Formula  Space group  System  Theory  Remark  Result  experiment
rhombohedral Zn$_{2}$HfGeO$_{6}$  R-3  using the Zn$_{2}$HfSnO$_{6}$ cell parameters  optB86b-vdW  -  computed minimum direct energy gap 2.443 eV  -
orthorhombic Y$_{2}$FeCo$_{3}$B$_{4}$  C222  uniaxial [001] strain of +3.6%  LDA  -  density of states within about 0.2 eV of the Fermi energy 0.397 states/eV per atom  -
rhombohedral germanium monotelluride  -  (0001) in-plane biaxial strain of -1.6%  PBEsol  without LO-TO splitting  top zone-centre optical mode 132 cm⁻¹  unstrained GeTe (rhombohedral ferroelectric, R3m): highest zone-centre phonon 127 cm⁻¹ (Raman scattering)
SbVSe4  P-6m2  -  rSCAN  -  density of states within about 0.2 eV of the Fermi energy 0.312 states/eV per atom; electron spin polarization in an energy window around E$_{F}$ 22.15 %; largest atomic spin magnetic moment 1.176 μB  -
tetragonal ordered Sn$_{0.5}$Si$_{0.5}$S$_{2}$  I-4  -  PET-OMAD-S (machine-learned potential)  without LO-TO splitting  top zone-centre optical mode 523 cm⁻¹  -
BiSb$_{3}$Se$_{2}$Te$_{4}$  -  2D sheet, +1% uniaxial strain along the shortest lattice vector, other dimensions fixed  PBEsol  -  strain-induced change in total energy 0.620 meV/atom; uniaxial stress (tension positive) 0.662 N/m  -
Cd2Sn2STe3  Pmmm  -  PET-MAD-S 1.6 (machine-learned potential)  -  compression modulus 49 GPa  -
vacancy-ordered double perovskite cesium hexabromopalladate  -  -  PET-MAD-S 1.6+D3(BJ) (machine-learned potential)  -  lowest optical phonon frequency at Γ (imaginary shown as negative) 48.07 cm⁻¹  -